First-principles data

Crystal; Space group; Case; Theory; Result; experimental value
Ti6MoFe; I4/mmm; +2.25% uniaxial strain along [001]; DFT-r2SCAN; "lattice constant a 4.332 angstrom; c-axis lattice parameter 13.63 angstrom; theoretical density 5.702 g cm⁻³; mean nearest-neighbour (NN) spacing 2.690 angstrom; shortest bond length from Mo to its first coordination sphere 2.622 angstrom; longest Mo bond length in the first coordination shell 2.622 angstrom"; -
GaCo2Ge; #225; -; DFT-PBEsol; "lattice constant a 5.716 angstrom; theoretical density 9.254 g cm⁻³; mean nearest-neighbour (NN) spacing 2.475 angstrom; shortest bond length from Co to its first coordination sphere 2.475 angstrom; longest Co bond length in the first coordination shell 2.475 angstrom"; -
Ba2Zn2GeSn; #187; -1.5% axial strain in the [0001] direction; DFT-r2SCAN; "lattice constant a 4.577 angstrom; c-axis lattice parameter 9.758 angstrom; theoretical density 5.598 g cm⁻³; mean nearest-neighbour (NN) spacing 2.941 angstrom; shortest bond length from Zn to its first coordination sphere 2.642 angstrom; longest Zn bond length in the first coordination shell 2.642 angstrom"; -
C16H4F10N4; #2; under 1 GPa pressure; r²SCAN+D3(BJ); "lattice constant a 4.740 angstrom; unit cell dimension b 6.902 angstrom; c-axis lattice parameter 10.44 angstrom; theoretical density 2.165 g cm⁻³; mean nearest-neighbour (NN) spacing 1.280 angstrom; shortest bond length from H to its first coordination sphere 1.080 angstrom"; C16H4F10N4 (P-1): a = 4.881, b = 7.116, c = 10.683 Å (single crystal, 100 K, single-crystal X-ray diffraction, on the paper's own axes)
Ni3In; P63/mmc; at 8 GPa; DFT-r2SCAN; "lattice constant a 5.207 angstrom; c-axis lattice parameter 4.135 angstrom; theoretical density 9.950 g cm⁻³; mean nearest-neighbour (NN) spacing 2.490 angstrom; shortest bond length from Ni to its first coordination sphere 2.452 angstrom; longest Ni bond length in the first coordination shell 2.755 angstrom"; Ni3In (γ, D0_19, P63/mmc) at ambient pressure: a = 5.332, c = 4.234 Å
SrMoW5S8; P1; at 15 GPa; DFT-r2SCAN; "lattice constant a 6.300 angstrom; unit cell dimension b 6.303 angstrom; c-axis lattice parameter 6.308 angstrom; theoretical density 9.034 g cm⁻³; mean nearest-neighbour (NN) spacing 2.402 angstrom; shortest bond length from Sr to its first coordination sphere 2.730 angstrom"; -
ZrNbP2; P-6m2; at 5 GPa; DFT-r2SCAN; "lattice constant a 3.501 angstrom; c-axis lattice parameter 6.332 angstrom; theoretical density 6.078 g cm⁻³; mean nearest-neighbour (NN) spacing 2.543 angstrom; average nearest-neighbor distance at the 8-coordinate P site 2.718 angstrom"; -
ZrAg2Rb2Se4; #21; under 1 GPa pressure; DFT-HSE06; "lattice constant a 6.228 angstrom; unit cell dimension b 13.84 angstrom; c-axis lattice parameter 6.208 angstrom; theoretical density 4.926 g cm⁻³; mean nearest-neighbour (NN) spacing 2.800 angstrom; shortest bond length from Se to its first coordination sphere 2.537 angstrom"; -
PtSnMoSe6; P3m1; -; r²SCAN+rVV10; "lattice constant a 3.659 angstrom; c-axis lattice parameter 17.81 angstrom; theoretical density 7.103 g cm⁻³; mean nearest-neighbour (NN) spacing 2.590 angstrom"; -
Nb6C5N; #162; -; DFT-r2SCAN; "lattice constant a 5.356 angstrom; c-axis lattice parameter 5.366 angstrom; theoretical density 7.865 g cm⁻³; mean nearest-neighbour (NN) spacing 2.227 angstrom; shortest bond length from C to its first coordination sphere 2.221 angstrom; longest C bond length in the first coordination shell 2.243 angstrom"; -
PbCaBa; #62; under 2 GPa pressure; DFT-r2SCAN; "lattice constant a 8.756 angstrom; unit cell dimension b 5.270 angstrom; c-axis lattice parameter 9.504 angstrom; theoretical density 5.825 g cm⁻³; mean nearest-neighbour (NN) spacing 3.328 angstrom; shortest bond length from Ba to its first coordination sphere 3.552 angstrom"; -
Na5CuN2; I4/mmm; at 6 GPa; DFT-r2SCAN; "lattice constant a 6.328 angstrom; c-axis lattice parameter 7.924 angstrom; theoretical density 2.161 g cm⁻³; mean nearest-neighbour (NN) spacing 2.070 angstrom; shortest bond length from Na to its first coordination sphere 2.152 angstrom; longest Na bond length in the first coordination shell 2.244 angstrom"; -
Ge3Sn8C; #156; biaxially strained by +3% in the (0001) plane; DFT-r2SCAN; "lattice constant a 4.452 angstrom; c-axis lattice parameter 21.09 angstrom; theoretical density 5.411 g cm⁻³; mean nearest-neighbour (NN) spacing 2.587 angstrom; shortest bond length from Sn to its first coordination sphere 2.632 angstrom; longest Sn bond length in the first coordination shell 2.842 angstrom"; -
magnesium acetylide; #136; biaxially strained by +0.8% in the (001) plane; DFT-HSE06; "lattice constant a 3.957 angstrom; c-axis lattice parameter 4.915 angstrom; theoretical density 2.086 g cm⁻³; mean nearest-neighbour (NN) spacing 1.555 angstrom; shortest bond length from Mg to its first coordination sphere 2.175 angstrom; longest Mg bond length in the first coordination shell 2.175 angstrom"; "unstrained MgC2 (P42/mnm): a = 3.934, c = 5.021 Å (powder, diffraction); unstrained MgC2 (tetragonal, P42/mnm): density = 2.1 g/cm³"
HfPdNi2Si4; Pm; +2.4% uniaxial strain along [001]; DFT-PBEsol; "lattice constant a 5.208 angstrom; unit cell dimension b 3.665 angstrom; c-axis lattice parameter 5.840 angstrom; theoretical density 7.875 g cm⁻³; mean nearest-neighbour (NN) spacing 2.354 angstrom; shortest bond length from Pd to its first coordination sphere 2.459 angstrom"; -
Al3GaMn4; #47; nonmagnetic calculation; DFT-r2SCAN; "lattice constant a 2.937 angstrom; unit cell dimension b 4.046 angstrom; c-axis lattice parameter 8.103 angstrom; theoretical density 6.388 g cm⁻³; mean nearest-neighbour (NN) spacing 2.482 angstrom"; -
FeRuCe; #74; -; DFT-PBEsol; "lattice constant a 4.692 angstrom; unit cell dimension b 5.532 angstrom; c-axis lattice parameter 7.441 angstrom; theoretical density 10.21 g cm⁻³; mean nearest-neighbour (NN) spacing 2.607 angstrom"; -
Co9AuSn2; P-3m1; -; DFT-PBEsol; "lattice constant a 4.116 angstrom; c-axis lattice parameter 10.20 angstrom; theoretical density 10.70 g cm⁻³; mean nearest-neighbour (NN) spacing 2.495 angstrom"; -
AlWO4; #12; biaxially strained by +1.2% in the (001) plane; DFT-HSE06; "lattice constant a 9.215 angstrom; unit cell dimension b 5.783 angstrom; c-axis lattice parameter 4.504 angstrom; theoretical density 7.612 g cm⁻³; mean nearest-neighbour (NN) spacing 1.902 angstrom; shortest bond length from Al to its first coordination sphere 1.889 angstrom"; "AlWO4 (C2/m): a = 9.069, b = 5.705, c = 4.541 Å (X-ray diffraction, on the paper's own axes); unstrained AlWO4 (C2/m): density = 7.69 g/cm³ (single crystal)"
Sr2GeS4; P21/m; -; DFT-HSE06; "lattice constant a 6.750 angstrom; unit cell dimension b 6.727 angstrom; c-axis lattice parameter 8.252 angstrom; theoretical density 3.505 g cm⁻³; mean nearest-neighbour (NN) spacing 2.429 angstrom; lattice parameter β (conventional cell) 108.0 deg"; density = 3.51 g/cm³ (monoclinic)
CdZnSi2As4; #82; -; DFT-PBEsol; "lattice constant a 5.732 angstrom; c-axis lattice parameter 10.98 angstrom; theoretical density 4.910 g cm⁻³; mean nearest-neighbour (NN) spacing 2.409 angstrom"; -
Zn6La2SiGe; #38; -; DFT-r2SCAN; "lattice constant a 5.958 angstrom; unit cell dimension b 5.966 angstrom; c-axis lattice parameter 10.70 angstrom; theoretical density 6.734 g cm⁻³; mean nearest-neighbour (NN) spacing 2.634 angstrom"; -
PtCr; #51; biaxially strained by -3% in the (001) plane; DFT-r2SCAN; "lattice constant a 4.290 angstrom; unit cell dimension b 2.672 angstrom; c-axis lattice parameter 4.864 angstrom; theoretical density 14.72 g cm⁻³; mean nearest-neighbour (NN) spacing 2.632 angstrom; shortest bond length from Pt to its first coordination sphere 2.632 angstrom"; -
monoclinic zinc molybdate; -; -; DFT-HSE06; "lattice constant a 4.705 angstrom; unit cell dimension b 5.768 angstrom; c-axis lattice parameter 4.870 angstrom; theoretical density 5.662 g cm⁻³; mean nearest-neighbour (NN) spacing 1.841 angstrom; lattice parameter β (conventional cell) 90.40 deg"; "a = 4.698, b = 5.738, c = 4.896 Å (single crystal, 293 K, single-crystal X-ray diffraction, on the paper's own axes); ZnMoO4 (P-1): density = 4.34 g/cm³"